DFT results

At the MVS level, the Cl_S defect in a sheet of MoSSe (1 in 12) (remark: doubtful) shows a work function of 4.63 eV.
At the PBEsol level, a thin film exposing the (10-10) face of RhPdAs (about 11 Å thick (on the ordered crystal's own axes), with Cu for the outermost Pd) shows a density of states within about 0.2 eV of the Fermi level of 0.437 states/eV per atom.
According to PBEsol+DMFT, the neutral V_Fe defect in tetragonal TbFe4Al8 (I4/mmm) (26-atom cell) has a largest lasting moment of a d shell in the paramagnet of 1.069 μB and a largest instantaneous moment of a d shell of 1.935 μB.
According to r2SCAN, a two-dimensional (2D) nanosheet of monoclinic ordered Hf0.6Ti0.4S2 (C2/m) (1 layer) has an electron affinity of 5.67 eV.
At the PBEsol level, the (001) surface of Ti3Rh2Pt2 (C2/m) (12.6 Å film) shows a work function of 4.50 eV.
At the LDA level, the (101) tetragonal Tl2SeCl2Br4 surface (I4/m) (17.4 Å film) shows a calculated smallest direct gap of 1.688 eV.
At the PBEsol level, the Ti_Mn defect in tetragonal MnGaGe (P4/nmm) (1 in 8) shows a density of states within about 0.4 eV of the Fermi level of 0.539 states/eV per atom, a spin polarisation near the Fermi level of -10.49 %, a net spin moment of the cell of 14.09 μB and a largest spin moment on one atom of 2.164 μB.
According to PBEsol, the Se_I defect in rhombohedral Mo3S3I (R-3) (1 in 4) has a density of states within about 0.4 eV of the Fermi level of 0.505 states/eV per atom.
According to rVV10, Bi3Sb3O3AsS5 (Cm) (close pair) has a calculated gap between filled and empty levels of 0.000 eV.
At the r2SCAN level, the In_Pb defect in hexagonal Ca5Pb3 (P63/mcm) (1 in 12) shows a lattice constant a of 9.427 Å, a lattice constant c of 6.883 Å, a mean distance from the doped site to its 11 nearest neighbours of 3.494 Å and a change in volume per atom of 0.020 %.
At the HSE06+BSE level, beta-cristobalite-type GeO2 (I-42d) shows a binding energy of the lowest direct exciton of 1.136 eV, an energy of the lowest bright exciton of 4.804 eV, a reflectance at 589 nm of 7.004 % and a refractive index at 589 nm of 1.720. Measurements on GeO2 (amorphous) find a refractive index of 1.62.
At the r2SCAN+rVV10 level, tetragonal CaNi4Si6 (I-42m) shows an energy of formation of -0.37 eV per atom.
At the r2SCAN level, the (10-11) surface of Ti2Pt3Zn2 (R-3m) (11.2 Å film) shows a calculated band gap of 0.00 eV.
According to HSE06, tetragonal Ti2NbWCu2 (P4mm) has a calculated band gap of 0.00 eV.
According to HSE06, YbAl2Si2 (P-3m1) (remark: doubtful) has a density of states within about 0.2 eV of the Fermi level of 0.132 states/eV per atom.
At the HSE06 level, trigonal LiRuF6 (P312) shows a calculated widest gap near the Fermi level of 3.428 eV, a calculated gap between filled and empty levels of 3.428 eV and a largest spin moment on one atom of 2.279 μB.
According to r2SCAN, cubic PdZn3 (Pm-3m) has a volume of 13.9 Å³ per atom.
According to MACE-MPA-0 (machine-learned potential), Ba7PbSi4O16 (Pm) has an energy of formation of -2.97 eV per atom.
According to HISS, a two-dimensional (2D) nanosheet of 14H polytype of PbI2 (3 layers) has a calculated band gap of 3.31 eV. As measured, PbI2 (R-3m) has a band gap of 2.98 eV (film, 1 layer, scanning tunnelling spectroscopy).
According to PBEsol, FeNi3B2 (C2) has an energy of formation of -0.33 eV per atom.
According to r2SCAN, the (11-20) rhombohedral V2AlC surface (R3m) (5.8 Å film) has a density of states within about 0.2 eV of the Fermi level of 0.531 states/eV per atom.
At the N12 level, monoclinic VIr2TeSe5 (Cm) (remark: doubtful: it includes the strain energy of another functional's geometry) shows an energy of mixing from VIr2Te6 and VIr2Se6 in the C2/m structure of 28.89 meV/atom.
According to r2SCAN+rVV10, Bi substituting for Sb (4-fold site) in La2Ni4GeSb3 (P-4m2) (1 in 12) has a density of states within about 0.4 eV of the Fermi level of 0.513 states/eV per atom.
According to r2SCAN, the (100) surface of Ga5Al7 (C2/m) (6.6 Å film) has a surface energy of 0.67 J/m².
At the r2SCAN level, the Mn_Cu defect in tetragonal NpCu2Ge2 (I4/mmm) (1 in 10) (remark: doubtful: it includes the strain energy of another functional's geometry) shows a substitution energy of -0.26 eV.
According to SCAN+rVV10, trigonal Ta4Nb2C3 (P3m1) has a density of states within about 0.4 eV of the Fermi level of 0.288 states/eV per atom.
At the AM05 level, monoclinic Ba2SiS5 (Cm) (remark: doubtful: it includes the strain energy of another functional's geometry) shows an energy of formation of -1.32 eV per atom.
According to LDA, monoclinic Cu2ZrTe3 (C2/m) (remark: doubtful: it includes the strain energy of another functional's geometry) has an energy of formation of -0.49 eV per atom.
At the HSE06 level, V substituting for Ta (site 3 of 3) in Ta5Mo4 (P-3m1) (1 in 20) shows a density of states within about 0.4 eV of the Fermi level of 0.687 states/eV per atom.
According to r2SCAN, the Sb_Se defect in orthorhombic CuAlSeTe (I212121) (1 in 8) has a substitution energy of 1.94 eV.
According to PET-OMat-S (machine-learned potential), orthorhombic Fe2CoNiGe8 (Immm) has an energy of formation of -0.04 eV per atom.
According to r2SCAN+rVV10, the Cr_Si defect (9-fold site) in orthorhombic Nb5Si3 (Fmmm) (1 in 12) has a substitution energy of 3.76 eV.